First-principles data

With rev-vdW-DF2, we obtain for Ge4Ga4Bi4SeS3 in P3m1 a formation enthalpy of -0.19 eV atom⁻¹. Calculations on CuPt4Nb5 in P4/mmm with DFT-PBEsol yield a formation enthalpy of -0.51 eV atom⁻¹. Calculations on ZnNbSc2 in P4/mmm with DFT-PBEsol yield a formation enthalpy of -0.09 eV atom⁻¹. Calculations on AuAgBa4O6 in Cmcm with SevenNet-0+D3(BJ) (machine-learned potential) yield a formation enthalpy of -1.96 eV atom⁻¹. With DFT-PBEsol, we obtain for Re6V5Si in Cmmm a formation enthalpy of -0.36 eV atom⁻¹. With DFT (LDA), we obtain for Ir4Ti4Zr5 in I4/m (remark: doubtful: it includes the strain energy of another functional's geometry) a formation enthalpy of -0.60 eV atom⁻¹. Calculations on CsRbCd2OSe2 in P-1 with DFT-r2SCAN yield a formation enthalpy of -1.19 eV atom⁻¹. With DFT-r2SCAN, we obtain for GaGe2Sb in I-42d a formation enthalpy of -0.01 eV atom⁻¹. With PBEsol+D3, we obtain for a sheet of B7N4P3 in Cm (1 layer) (remark: doubtful: it includes the strain energy of another functional's geometry) a formation enthalpy of -0.38 eV atom⁻¹. With DFT-r2SCAN, we obtain for Ni4TiZrHfAs3P in Pm a formation enthalpy of -0.87 eV atom⁻¹. Calculations on MoB in Pnma with optB88-vdW (remark: doubtful: it includes the strain energy of another functional's geometry) yield a formation enthalpy of -0.42 eV atom⁻¹. In the lab, MoB (I41/amd) shows a formation enthalpy of -104 kJ/mol (at 298 K). With vdW-DF2, we obtain for SnSr2Ba2S5 in Cm a formation enthalpy of -2.21 eV atom⁻¹. With DFT-HSE06, we obtain for Ga2InAl5Sb4As4 in P1 a formation enthalpy of -0.20 eV atom⁻¹. With PET-OMat-S (machine-learned potential), we obtain for ζ-V4C3 a formation enthalpy of -0.52 eV atom⁻¹. Calculations on Ga2Au2Y in P4/nmm with MS1 (remark: doubtful: it includes the strain energy of another functional's geometry) yield a formation enthalpy of -0.78 eV atom⁻¹. With DFT-PBEsol, we obtain for Ni6Ru8IrCu in C2/m a formation enthalpy of 0.16 eV atom⁻¹. Calculations on Bi3AsTe3 in P2_1/m with DFT-PBEsol yield a formation enthalpy of -0.09 eV atom⁻¹. Calculations on Cd6Te4SSe in Cm with DFT-PBEsol yield a formation enthalpy of -0.43 eV atom⁻¹. With DFT-PBEsol, we obtain for Ga2In2SrBa3O10 in P1 a formation enthalpy of -2.33 eV atom⁻¹. With BEEF-vdW, we obtain for ScAlGe in P4/nmm (remark: doubtful: it includes the strain energy of another functional's geometry) a formation enthalpy of -0.48 eV atom⁻¹. Calculations on TaSiC2 in Cm with SOGGA (remark: doubtful: it includes the strain energy of another functional's geometry) yield a formation enthalpy of 0.03 eV atom⁻¹. Calculations on PdRbCsSe2 in C2/m with vdW-DF-cx (remark: doubtful: it includes the strain energy of another functional's geometry) yield a formation enthalpy of -0.91 eV atom⁻¹. With SOGGA11, we obtain for Ga6TeSe2S3 in P3m1 (remark: doubtful: it includes the strain energy of another functional's geometry) a formation enthalpy of -0.42 eV atom⁻¹. Calculations on YWN2 in Pnma with BEEF-vdW (remark: doubtful: it includes the strain energy of another functional's geometry) yield a formation enthalpy of -1.05 eV atom⁻¹. With DFT-HSE06, we obtain for InNb4C2Se in P-6m2 (remark: doubtful: it includes the strain energy of another functional's geometry) a formation enthalpy of -0.69 eV atom⁻¹. Calculations on Gd3CuO6 in P-1 with DFT-r2SCAN yield a formation enthalpy of -2.97 eV atom⁻¹. Calculations on KAg2 in P63/mmc with DFT-r2SCAN yield a formation enthalpy of 0.01 eV atom⁻¹. Calculations on NiPtFe4 in Pmmm with DFT (LDA) (remark: doubtful: it includes the strain energy of another functional's geometry) yield a formation enthalpy of 0.04 eV atom⁻¹. Calculations on PdRh4 in Immm with DFT-PBEsol yield a formation enthalpy of 0.05 eV atom⁻¹. Calculations on VTiGe in P4/nmm with DFT (LDA) (remark: doubtful: it includes the strain energy of another functional's geometry) yield a formation enthalpy of -0.61 eV atom⁻¹. With N12, we obtain for Ga5AlP4As2 in Pm (remark: doubtful: it includes the strain energy of another functional's geometry) a formation enthalpy of -0.40 eV atom⁻¹. With DFT-PBEsol, we obtain for Ti7C2N5 in R-3m a formation enthalpy of -1.66 eV atom⁻¹.